DFT results

Al4BN4P in R3m was studied in vdW-DF3-opt2, where its DOS within ~0.2 eV of E_F equals 0.136 states/eV per atom.
Within GGA-PBEsol, AsGa7P3Sb3 in Imm2 (in the In7P3AsSb3 lattice) (remark: doubtful: the cells may differ in a second way, such as a distortion that only some of them made, so their differences needn't come from the stated change) is found to have a mean nearest-neighbour distance of 2.638 Å and a mean distance d_avg of the 6 nearest atoms from the Ga site of 2.893 Å.
Within HSE06+D3, C2H2N2O in Pnma (external pressure of 3 GPa) is found to have a distance from C to its farthest first-shell neighbor of 1.469 Å and a change in cell volume of -15.19 %.
Within r²SCAN, G-phase Al12Mn ((001) in-plane biaxial strain of -0.75%) is found to have a volume of 15.4 Å3/atom.
Within N12, NbTe4 in P4/mcc ((100) in-plane biaxial strain of -1.5%) is found to have a volume of 27.6 Å3/atom. When unstrained NbTe4 (P4/mcc) is measured, the volume is 28.88 Å³/atom (diffraction).
Cu4Si in I4/m was studied in HSE, where its softest optical mode frequency at q = 0 (negative if unstable) equals 118.3 cm-1.
Within GGA-PBEsol, AlCu4Rh2 in C2/m is found to have a volume of 12.4 Å3/atom.
Al7Nb2NiTi2 in Imm2 was studied in r²SCAN, where its DOS within ~0.4 eV of E_F equals 0.530 states/eV per atom.